DFT results

crystal, space group, functional, least direct gap by evGW0 [eV], expt.
K₂TlP₇, Cc, evGW0 from r2SCAN, 2.71, -
InGaSe₃, Cm, evGW0 from r2SCAN, 1.82, -
BaCaZnTe3, Pnma, evGW0 from r2SCAN, 2.93, -
Pt₂HfS₆, P3̄1m, evGW0 from r2SCAN, 2.29, -
In4S3, Pnnm, evGW0 from r2SCAN, 1.40, -
BeGeN2, Pmc21, evGW0 from r2SCAN, 5.51, "band gap = 4.9 eV (powder, diffuse reflectance)"
YAg₃Te₃, R3m, evGW0 from r2SCAN, 1.10, -
Al₂SiCN₂, Cmc2₁, evGW0 from r2SCAN, 5.75, -
HfTa₆TeO₂₀, P4̄m2, evGW0 from r2SCAN, 2.95, -
AlGePN₄, I2₁2₁2₁, evGW0 from r2SCAN, 5.37, -
Zn₂AlO₂N, Cmc2₁, evGW0 from r2SCAN, 4.18, -